{"compound": "Al₅P₂AsSb₂", "space_group": "No. 119", "method": "PBEsol+D3", "volume [A^3/atom]": 24}
{"compound": "BiFe₂AlO₆", "space_group": "No. 123", "method": "revTPSS", "N(E) within ~0.2 eV of E_F [states/eV per atom]": 0.445, "electron spin polarization in an energy window around E_F [%]": -37.53, "maximum local spin moment [μ_B]": 2.715}
{"compound": "Hf₂AlO", "space_group": "No. 194", "method": "r²SCAN", "N(E) within ~0.2 eV of E_F [states/eV per atom]": 0.459, "arithmetic mean of the Voigt and Reuss shear moduli [GPa]": 96.96, "polycrystalline Young's modulus (Hill) [GPa]": 242.2, "single-crystal elastic constant C11 [GPa]": 289.5, "single-crystal elastic constant C12 [GPa]": 78.01, "single-crystal elastic constant C13 [GPa]": 117.3}
{"compound": "Cd₃SeTe₂", "space_group": "No. 164", "method": "r2SCAN+rVV10", "Debye temperature from elastic wave velocities [K]": 220.7}
{"compound": "Mn₃Ir", "space_group": "No. 139", "method": "PET-OMat-S (machine-learned potential)", "remark": "without LO-TO splitting", "highest optical phonon frequency at Γ [1/cm]": 236}
{"compound": "CO2", "space_group": "Pa-3", "system": "at 2 GPa", "method": "rVV10", "volume [A^3/atom]": 12, "experiment": "CO2 (Pa-3) at ambient pressure: volume 14.82 Å³/atom (150 K, diffraction)"}
{"compound": "ZnGa₂SiO₆", "space_group": "No. 187", "system": "at 8 GPa", "method": "rev-vdW-DF2", "computed band gap E_g [eV]": 0.0}
{"compound": "MgBeMn₂Te₄", "space_group": "No. 8", "method": "HSE06", "remark": "doubtful: it includes the strain energy of another functional's geometry", "heat of formation [eV atom⁻¹]": -0.7}
{"compound": "Cd₄SSe₃", "space_group": "No. 25", "system": "on the lattice of Hg4SSe3", "method": "GW (G0W0@PBE)", "computed minimum direct band gap [eV]": 1.220}
{"compound": "Hg₂Mg₃S₄Se", "space_group": "No. 160", "system": "+3% shear strain between [11-20] and [0001]", "method": "r²SCAN", "average electron effective mass [m_e]": 0.16}
{"compound": "Ni₃Pt₉Al₄", "space_group": "No. 38", "method": "SevenNet-l3i5 (machine-learned potential)", "remark": "without LO-TO splitting", "highest optical phonon frequency at Γ [1/cm]": 302}
{"compound": "SnPo", "space_group": "F-43m", "method": "GGA-PBEsol", "heat of formation [eV atom⁻¹]": 0.2}
{"compound": "Co₇CuN₂", "space_group": "No. 123", "method": "r²SCAN", "density [g/cm³]": 8.171, "average nearest-neighbor distance [Å]": 2.004, "a [Å]": 3.720, "lattice parameter c [Å]": 7.404, "average distance from the Co site to its first coordination shell [Å]": 2.227}
{"compound": "Ge3SSe2Te3", "space_group": "P3m1", "method": "LDA", "remark": "doubtful: it includes the strain energy of another functional's geometry", "heat of formation [eV atom⁻¹]": 0.0}
{"compound": "Li₄SrCS", "space_group": "No. 187", "method": "r²SCAN", "average electron effective mass [m_e]": 0.30}
{"compound": "Cd₃Se₂S", "space_group": "No. 6", "method": "mBJ", "average electron effective mass [m_e]": 0.20}
{"compound": "GaAsO₃", "space_group": "No. 160", "method": "LDA", "remark": "doubtful: the cell is unstable against strain in DFT", "bulk modulus B [GPa]": 111}
{"compound": "CaS₂O₅", "space_group": "No. 15", "system": "on the lattice of CaSe2O5", "method": "r²SCAN", "average electron effective mass [m_e]": 2.06}
{"compound": "Zr₅MoCu₂", "space_group": "No. 139", "method": "r²SCAN", "volume [A^3/atom]": 19}
{"compound": "HfSn₄Se₁₀", "space_group": "No. 164", "method": "SevenNet-0+D3(BJ) (machine-learned potential)", "remark": "doubtful: it relaxed to a cell whose proportions differ from the given one's by over 8%", "bulk modulus B [GPa]": 37}
{"compound": "Hf6CN2", "space_group": "P-31m", "system": "-1.5% biaxial strain in the (10-10) plane", "method": "SevenNet-0 (machine-learned potential)", "volume [A^3/atom]": 16}
{"compound": "InTe₂", "space_group": "No. 205", "method": "LDA", "computed band gap E_g [eV]": 0.0}
{"compound": "TiNb₂Ga₃", "space_group": "No. 65", "method": "MACE-MPA-0 (machine-learned potential)", "arithmetic mean of the Voigt and Reuss shear moduli [GPa]": 60.15, "polycrystalline Young's modulus (Hill) [GPa]": 159.5, "polycrystalline Poisson's ratio ν (Hill average)": 0.326, "longitudinal sound speed in the polycrystalline material [km s⁻¹]": 5.557, "v_t (polycrystal) [km s⁻¹]": 2.824, "Debye temperature from elastic wave velocities [K]": 372.0}
{"compound": "Ca₂ZnSeO₆", "space_group": "No. 148", "method": "LDA", "remark": "doubtful: it includes the strain energy of another functional's geometry", "heat of formation [eV atom⁻¹]": -2.2}
{"compound": "cubic TiAl₃", "system": "-0.75% biaxial strain in the (001) plane", "method": "PBEsol+DMFT", "computed band gap E_g [eV]": 0.0, "experiment": "unstrained TiAl3 (phase not stated): band gap 0 eV (metallic, no gap)"}
{"compound": "NiTiSb2O8", "space_group": "Cmmm", "method": "LDA", "maximum local spin moment [μ_B]": 1.525}
{"compound": "CaMgSn₂O₆", "space_group": "No. 31", "system": "on the lattice of CaMgTi2O6", "method": "HSE06", "computed minimum direct band gap [eV]": 4.961}
{"compound": "Ta2FeSi2", "space_group": "P4/mbm", "system": "at 6 GPa", "method": "PBEsol+DMFT", "computed band gap E_g [eV]": 0.0}
{"compound": "Ti₂MnRh₂CuGa₂", "space_group": "No. 115", "method": "GGA-PBEsol", "volume [A^3/atom]": 13}
{"compound": "CaNi₃CuB", "space_group": "No. 191", "method": "OFR2", "N(E) within ~0.4 eV of E_F [states/eV per atom]": 0.378}
{"compound": "ZrMnRhGe", "space_group": "F-43m", "method": "RPA@r2SCAN", "heat of formation [eV atom⁻¹]": -0.5}
{"compound": "Sc₂AsBi", "space_group": "No. 123", "method": "GGA-PBEsol", "N(E) within ~0.2 eV of E_F [states/eV per atom]": 0.154, "mean Fermi speed [10⁵ m/s]": 5.813, "arithmetic mean of the Voigt and Reuss shear moduli [GPa]": 42.97, "polycrystalline Young's modulus (Hill) [GPa]": 108.6, "single-crystal elastic constant C11 [GPa]": 130.9, "single-crystal elastic constant C12 [GPa]": 71.43}